BaPd2Ge (P63/mmc), (11-20) surface, 10.9 Å film by BLYP -> calculated band gap 0.00 eV
monoclinic W$_{2}$SnS$_{5}$Te (Cm) by rVV10 -> frequency of the lowest Γ-point optical mode (negative values denote imaginary frequencies) 47.56 cm^-1
tetragonal yttrium disilicide, Hf$_{Y}$, 1 out of 10 by HSE06 -> energy of substitution 1.44 eV
tetragonal Sc$_{8}$GeAs$_{5}$ (I$\bar{4}$), P$_{As}$ (site 1 of 2), 1 out of 10 by LDA (remark: doubtful: it includes the strain energy of another functional's geometry) -> energy of substitution -0.27 eV
hexagonal Sc$_{2}$AlN (P6$_{3}$/mmc) by r²SCAN -> electronic density of states near the Fermi level (within about 0.4 eV) 0.494 states/eV per atom
LiTl2GaF6 (P-3m1), (11-20) surface, 5.9 Å film by PBEsol -> electron affinity χ 2.36 eV
orthorhombic Sc$_{3}$As$_{2}$S (Immm), (010) surface plane, 10.7 Å thick by PET-MAD-S 1.6 (machine-learned potential) -> surface energy per unit area 0.72 J m⁻²
NiAs-type niobium monosulfide, (11$\bar{2}$0) surface plane, 8.1 Å thick by r²SCAN -> E$_{vac}$ − E$_{F}$ 3.92 eV
PtTa$_{2}$S$_{4}$Se$_{2}$, Br$_{Se}$ in a sheet, 1 out of 10 by GAM (remark: doubtful: it includes the strain energy of another functional's geometry) -> energy of substitution 0.07 eV
monoclinic Bi$_{2}$Sb$_{4}$S$_{4}$Te$_{5}$ (Cm) by r2SCAN+D3(BJ) -> unit cell dimension a 21.56 Å, cell length b 4.154 Å, lattice parameter c 11.31 Å, mass density 6.178 g cm⁻³, average distance from each atom to its closest neighbor 2.823 Å, interaxial angle β in the conventional cell 117.5 degrees
monoclinic SnSSe (C2/m), 2D form, 2-layer by HSE06+D3 -> electron affinity χ 5.04 eV
monoclinic TlCuTiTe$_{3}$ (P2$_{1}$/m), (010) surface plane, 7.8 Å thick by HSE06 -> calculated E$_{g}$^dir 1.341 eV
orthorhombic Sc$_{3}$Te$_{4}$ (Pbam), I$_{Te}$ (4-fold site), 1 out of 16 by r2SCAN+SOC -> electronic density of states near the Fermi level (within about 0.4 eV) 0.447 states/eV per atom
Ag3SF2 (Immm), (010) surface, 9.8 Å film by PBEsol -> E$_{vac}$ − E$_{F}$ 5.28 eV
hexagonal EuCdSn (P6$_{3}$mc), Mg$_{Sn}$, 1 out of 12 by r²SCAN -> DOS spin polarization near E$_{F}$ 93.19 %, total magnetization of the cell 84.41 Bohr magnetons, largest on-site spin moment 6.951 Bohr magnetons
VIr3 (Pm-3m), W substituting for V, 1 in 8 by HSE06 -> energy of substitution 0.80 eV
SrSi2-type barium disilicide, Cr$_{Si}$, 1 out of 16 by HSE06 (remark: doubtful) -> total magnetization of the cell 4 Bohr magnetons
K2HgTe2 (Ibam), Sb substituting for Te, 1 in 12 by r2SCAN+rVV10 -> total magnetization of the cell 1 Bohr magnetons, largest on-site spin moment 0.398 Bohr magnetons
trigonal Pb$_{2}$CdSeTe$_{2}$ (P$\bar{3}$m1), neutral Te$_{Pb}$, relative to the pure elements, supercell of 24 atoms by PBEsol -> formation enthalpy 1.26 eV
tetragonal ScHfZn$_{2}$ (P4/mmm), neutral Zn$_{Hf}$, supercell size: 32 atoms by optPBE-vdW -> electronic density of states near the Fermi level (within about 0.4 eV) 0.763 states/eV per atom
Zn2GeSiAs4 (I-42m) by r²SCAN -> calculated HOMO-LUMO gap 0.056 eV
tetragonal RuSn$_{2}$ (I4/mcm), Os$_{Ru}$, Os doping level: 12.5% by HISS -> electronic density of states near the Fermi level (within about 0.4 eV) 0.404 states/eV per atom
rhombohedral Bi2Se3 (R-3m), Te substituting for Se (6-fold site), 1 in 21 by r2SCAN+D3(BJ) -> unit cell dimension a 4.156 Å, lattice parameter c 29.36 Å, average nearest-neighbor distance at the 6-coordinate dopant site 3.169 Å, per-atom volume change ΔV/V$_{0}$ 0.884 %
HfTe2Se (Pm) by HSEsol -> calculated band gap 0.00 eV
trigonal Mn$_{2}$Fe$_{5}$Co (P3m1), (11$\bar{2}$0) surface plane, 4.9 Å thick by HSE06 (remark: doubtful: the cells may differ in a second way, such as a distortion that only some of them made, so their differences needn't come from the stated change) -> electronic density of states near the Fermi level (within about 0.2 eV) 0.318 states/eV per atom, DOS spin polarization near E$_{F}$ -13.52 %, largest on-site spin moment 3.963 Bohr magnetons
rhombohedral ordered Hf$_{0.5}$Ti$_{0.5}$Ni (R$\bar{3}$m) by r2SCAN+rVV10 -> formation enthalpy -0.39 eV/atom
rhombohedral K$_{2}$HgGeI$_{6}$ (R3), Bi$_{Hg}$, 1 out of 4 by PET-OMat-S (machine-learned potential) -> energy of substitution 0.03 eV
SrLa3LiMg (I4/mmm) by mBEEF -> electronic density of states near the Fermi level (within about 0.4 eV) 1.334 states/eV per atom
alpha-copper(II) orthovanadate (P$\bar{1}$) by vdW-DF-cx (remark: doubtful) -> calculated largest gap near E$_{F}$ 1.255 eV [lab value: band gap 2.18 eV (powder, diffuse reflectance)]
monoclinic W$_{2}$Mo$_{8}$Cr (C2/m), (100) surface plane, 7.6 Å thick by r2SCAN+rVV10 -> E$_{vac}$ − E$_{F}$ 4.34 eV
tetragonal Y$_{2}$PtIn (P4/mmm), (110) surface plane, 7.5 Å thick by r2SCAN+SOC -> E$_{vac}$ − E$_{F}$ 3.55 eV
trigonal Ag$_{5}$Cu (P$\bar{3}$m1) by r²SCAN -> electronic density of states near the Fermi level (within about 0.2 eV) 0.260 states/eV per atom